First-principles data

compound & space group & case & method & remark & result & measured \\
\hline
GaIn$_{7}$Se$_{5}$Te$_{3}$ & P3m1, trigonal & under 4.5 GPa & HSE06+D3 & - & unit-cell edge length a 3.970 Å; cell parameter along the c axis 32.56 Å; theoretical density 6.168 g/cm³; mean nearest-neighbor separation 2.640 Å; shortest Ga–neighbor distance in the first coordination shell 2.512 Å; longest Ga bond length in the first coordination shell 2.575 Å & - \\
Nb$_{3}$W$_{4}$Mo intermetallic & P4/mmm, tetragonal & -3% uniaxial deformation along [110] & r2SCAN & - & unit-cell edge length a 3.188 Å; cell parameter along the c axis 12.96 Å; theoretical density 14.01 g/cm³; mean nearest-neighbor separation 2.723 Å; shortest Mo–neighbor distance in the first coordination shell 2.700 Å; longest Mo bond length in the first coordination shell 2.785 Å & - \\
C$_{2}$H$_{6}$Cl$_{2}$SO & P2$_{1}$, monoclinic & - & r²SCAN+D3(BJ) & - & unit-cell edge length a 5.604 Å; unit cell dimension b 7.125 Å; cell parameter along the c axis 7.841 Å; theoretical density 1.623 g/cm³; mean nearest-neighbor separation 1.340 Å; conventional-cell β 103.1 ° & - \\
wurtzite ZnSe & P63mc & - & HSE06 & - & unit-cell edge length a 4.026 Å; cell parameter along the c axis 6.605 Å; theoretical density 5.170 g/cm³; mean nearest-neighbor separation 2.468 Å; shortest Zn–neighbor distance in the first coordination shell 2.468 Å; longest Zn bond length in the first coordination shell 2.473 Å & a = 3.98, c = 6.53 Å (wurtzite), density 5.26 g/cm³ (wurtzite, 300 K) \\
ordered Rb$_{0.4}$Na$_{0.6}$Br & C2/m, monoclinic & +0.5% uniaxial deformation along [001] & r2SCAN & - & unit-cell edge length a 15.74 Å; unit cell dimension b 4.486 Å; cell parameter along the c axis 11.30 Å; theoretical density 3.259 g/cm³; mean nearest-neighbor separation 3.000 Å; shortest Na–neighbor distance in the first coordination shell 2.843 Å & - \\
GeSi2 & P-3m1 & -1.2% biaxial strain in the (0001) plane & HSE06 & - & unit-cell edge length a 3.834 Å; cell parameter along the c axis 19.31 Å; theoretical density 3.481 g/cm³; mean nearest-neighbor separation 2.361 Å; shortest Ge–neighbor distance in the first coordination shell 2.366 Å; longest Ge bond length in the first coordination shell 2.455 Å & - \\
AlO (aluminum monoxide) & Imm2, orthorhombic & -3% (010) biaxial strain & HSE06 & - & unit-cell edge length a 2.864 Å; unit cell dimension b 8.482 Å; cell parameter along the c axis 4.625 Å; theoretical density 2.540 g/cm³; mean nearest-neighbor separation 1.786 Å; shortest Al–neighbor distance in the first coordination shell 1.786 Å & - \\
C46H26Br6N8O12 & P-1 & at 2 GPa & rVV10 & - & unit-cell edge length a 9.851 Å; unit cell dimension b 9.448 Å; cell parameter along the c axis 11.85 Å; theoretical density 2.253 g/cm³; mean nearest-neighbor separation 1.222 Å; shortest N–neighbor distance in the first coordination shell 1.068 Å & - \\
Y2Mn2CSi2 & C2/m & no spin & PBEsol & - & unit-cell edge length a 10.50 Å; unit cell dimension b 3.836 Å; cell parameter along the c axis 6.765 Å; theoretical density 5.540 g/cm³; mean nearest-neighbor separation 2.157 Å & - \\
NaBiTi$_{2}$O$_{6}$ (sodium bismuth titanate) & R3, rhombohedral & -2.4% (0001) biaxial strain & r2SCAN & - & unit-cell edge length a 5.334 Å; cell parameter along the c axis 13.86 Å; theoretical density 6.183 g/cm³; mean nearest-neighbor separation 1.957 Å; shortest Bi–neighbor distance in the first coordination shell 2.327 Å; longest Bi bond length in the first coordination shell 2.390 Å & unstrained Na0.5Bi0.5TiO3 (alloy, rhombohedral perovskite, R3c): density 6.01 g/cm³ (ceramic, X-ray density, powder XRD Rietveld) \\
metacinnabar (mercury sulfide) & - & -2.4% uniaxial deformation along [111] & r2SCAN & - & unit-cell edge length a 5.922 Å; theoretical density 7.446 g/cm³; mean nearest-neighbor separation 2.563 Å; shortest S–neighbor distance in the first coordination shell 2.563 Å; longest S bond length in the first coordination shell 2.571 Å; average transverse strain 0.772 % & unstrained HgS (metacinnabar (α', cubic), F-43m): density 7.7 g/cm³; unstrained HgS (sphalerite, F-43m): a = 5.852 Å (298 K) \\
Co$_{2}$NiCu$_{3}$ intermetallic & P3m1, trigonal & - & PBEsol & - & unit-cell edge length a 2.469 Å; cell parameter along the c axis 12.35 Å; theoretical density 9.350 g/cm³; mean nearest-neighbor separation 2.452 Å & - \\
Fe2CrCSn & P4/mmm & - & r2SCAN & - & unit-cell edge length a 3.902 Å; cell parameter along the c axis 4.059 Å; theoretical density 7.911 g/cm³; mean nearest-neighbor separation 2.128 Å & - \\
CGe$_{2}$Si$_{7}$ & Imm2, orthorhombic & - & r2SCAN & - & unit-cell edge length a 3.715 Å; unit cell dimension b 3.753 Å; cell parameter along the c axis 26.50 Å; theoretical density 3.181 g/cm³; mean nearest-neighbor separation 2.260 Å & - \\
barium tin copper selenide (BaSnCuSe$_{3}$) & P2$_{1}$/m, monoclinic & +1% (010) biaxial strain & r2SCAN & - & unit-cell edge length a 8.998 Å; unit cell dimension b 4.165 Å; cell parameter along the c axis 9.165 Å; theoretical density 5.592 g/cm³; mean nearest-neighbor separation 2.726 Å; shortest Se–neighbor distance in the first coordination shell 2.430 Å & - \\
triclinic bismuth niobate & - & +1% (010) biaxial strain & r2SCAN & - & unit-cell edge length a 5.603 Å; unit cell dimension b 7.617 Å; cell parameter along the c axis 8.021 Å; theoretical density 7.288 g/cm³; mean nearest-neighbor separation 1.977 Å; shortest O–neighbor distance in the first coordination shell 1.834 Å & BiNbO4 (P-1): a = 7.61, b = 5.536, c = 7.919 Å (powder X-ray diffraction, on the paper's own axes); unstrained BiNbO4 (phase not stated): density 7.297 g/cm³ (from XRD lattice parameters) \\
Fe$_{2}$Pb$_{3}$Rh$_{8}$SnZn$_{2}$ & I4/mmm, tetragonal & -1.6% uniaxial deformation along [001] & PBEsol & - & unit-cell edge length a 5.984 Å; cell parameter along the c axis 13.61 Å; theoretical density 12.31 g/cm³; mean nearest-neighbor separation 2.696 Å; shortest Pb–neighbor distance in the first coordination shell 2.723 Å; longest Pb bond length in the first coordination shell 2.992 Å & - \\
tetragonal O$_{4}$V$_{2}$Zn & - & under 6 GPa & PBEsol & - & unit-cell edge length a 5.796 Å; cell parameter along the c axis 8.305 Å; theoretical density 5.506 g/cm³; mean nearest-neighbor separation 1.931 Å; shortest O–neighbor distance in the first coordination shell 1.911 Å; longest O bond length in the first coordination shell 2.002 Å & O4V2Zn (I41/amd) at ambient pressure: a = 5.953, c = 8.374 Å (1.8 K, neutron powder diffraction); O4V2Zn (spinel, Fd-3m) at ambient pressure: density 5.17 g/cm³ (X-ray density) \\
C$_{4}$H$_{8}$Cl$_{2}$N$_{8}$Zn & P2$_{1}$/c, monoclinic & under 6 GPa & r²SCAN+D3(BJ) & - & unit-cell edge length a 4.743 Å; unit cell dimension b 12.94 Å; cell parameter along the c axis 13.96 Å; theoretical density 2.362 g/cm³; mean nearest-neighbor separation 1.228 Å; shortest Cl–neighbor distance in the first coordination shell 2.156 Å & C4H8Cl2N8Zn (P21/c): a = 4.931, b = 14.616, c = 15.503 Å (single crystal, 293 K, single-crystal X-ray diffraction, on the paper's own axes) \\
strontium cobalt nickel phosphide (SrCoNiP$_{2}$) & F222, orthorhombic & I$\bar{4}$m2 configuration & r2SCAN & - & unit-cell edge length a 5.378 Å; unit cell dimension b 5.379 Å; cell parameter along the c axis 11.51 Å; theoretical density 5.328 g/cm³; mean nearest-neighbor separation 2.420 Å & - \\
TiWAl$_{6}$ intermetallic & C2/m, monoclinic & -0.5% uniaxial deformation along [100] & r2SCAN & - & unit-cell edge length a 9.160 Å; unit cell dimension b 3.782 Å; cell parameter along the c axis 7.624 Å; theoretical density 5.425 g/cm³; mean nearest-neighbor separation 2.682 Å; shortest Ti–neighbor distance in the first coordination shell 2.682 Å & - \\
VNi$_{5}$ intermetallic & Cmmm, orthorhombic & -3% uniaxial deformation along [001] & r2SCAN & - & unit-cell edge length a 3.543 Å; unit cell dimension b 10.54 Å; cell parameter along the c axis 3.427 Å; theoretical density 8.941 g/cm³; mean nearest-neighbor separation 2.442 Å; shortest Ni–neighbor distance in the first coordination shell 2.429 Å & - \\
Ga4NP2As & Pm & - & PBEsol & - & unit-cell edge length a 6.081 Å; unit cell dimension b 3.705 Å; cell parameter along the c axis 6.450 Å; theoretical density 4.910 g/cm³; mean nearest-neighbor separation 2.172 Å; conventional-cell β 90.44 ° & - \\
C$_{2}$SbSnZr$_{4}$ & P$\bar{6}$m2, hexagonal & under 6 GPa & r2SCAN & - & unit-cell edge length a 3.367 Å; cell parameter along the c axis 14.16 Å; theoretical density 7.521 g/cm³; mean nearest-neighbor separation 2.480 Å; shortest C–neighbor distance in the first coordination shell 2.300 Å; longest C bond length in the first coordination shell 2.305 Å & - \\
SiClF$_{3}$ (chlorotrifluorosilane) & Cmc2$_{1}$, orthorhombic & under 3 GPa & r²SCAN+D3(BJ) & doubtful & unit-cell edge length a 6.732 Å & - \\
alpha-carbon monoxide & P2$_{1}$3, cubic & under 0.5 GPa & HSE06+D3 & - & unit-cell edge length a 5.423 Å; theoretical density 1.167 g/cm³; mean nearest-neighbor separation 1.131 Å; shortest C–neighbor distance in the first coordination shell 1.131 Å; longest C bond length in the first coordination shell 1.131 Å; relative change in volume ΔV/V$_{0}$ -9.635 % & CO (cubic, P213) at ambient pressure: a = 5.641 Å; CO (solid, P213) at ambient pressure: density 1.05 g/cm³ (corrected to 0 K) \\
rhombohedral graphite (C) & R-3m & +2.4% uniaxial strain along [1-100] & rev-vdW-DF2 & - & unit-cell edge length a 2.508 Å; cell parameter along the c axis 9.988 Å; theoretical density 2.231 g/cm³; mean nearest-neighbor separation 1.430 Å; shortest C–neighbor distance in the first coordination shell 1.430 Å; longest C bond length in the first coordination shell 1.453 Å & unstrained C (graphite, P63/mmc): density 2.22 g/cm³ (true density); unstrained C (rhombohedral graphite, R-3m): a = 2.46, c = 10.061 Å (hexagonal axes, X-ray diffraction) \\
Pb3STeSe & C2/m & (100) biaxial strain, ε = -2.4% & HSE06 & - & unit-cell edge length a 23.28 Å; unit cell dimension b 4.292 Å; cell parameter along the c axis 7.443 Å; theoretical density 8.103 g/cm³; mean nearest-neighbor separation 3.042 Å; shortest Pb–neighbor distance in the first coordination shell 2.959 Å & - \\
HfTaSeTe3 & Pm & -1% biaxial strain in the (001) plane & r²SCAN+rVV10 & - & unit-cell edge length a 6.464 Å; unit cell dimension b 3.724 Å; cell parameter along the c axis 6.762 Å; theoretical density 8.378 g/cm³; mean nearest-neighbor separation 2.713 Å; shortest Se–neighbor distance in the first coordination shell 2.621 Å & - \\
MgV$_{2}$O$_{6}$ (magnesium metavanadate) & P$\bar{3}$1m, trigonal & - & HSE06 & - & unit-cell edge length a 4.817 Å; cell parameter along the c axis 4.519 Å; theoretical density 4.062 g/cm³; mean nearest-neighbor separation 1.882 Å & - \\
C5H7N11O6 & P-1 & at 2 GPa & r²SCAN+D3(BJ) & - & unit-cell edge length a 6.417 Å; unit cell dimension b 7.014 Å; cell parameter along the c axis 11.73 Å; theoretical density 2.046 g/cm³; mean nearest-neighbor separation 1.172 Å; shortest O–neighbor distance in the first coordination shell 1.221 Å & C5H7N11O6 (P-1): a = 6.843, b = 7.191, c = 12.012 Å (single crystal, 150 K, single-crystal X-ray diffraction, on the paper's own axes) \\
hexagonal Pd2Ge & P-62m & - & r2SCAN & - & unit-cell edge length a 6.685 Å; cell parameter along the c axis 3.505 Å; theoretical density 10.48 g/cm³; mean nearest-neighbor separation 2.532 Å; shortest interatomic distance involving Pd 2.480 Å & a = 6.712, c = 3.408 Å (Fe2P type), density 10.69 g/cm³ (Fe2P type, X-ray density) \\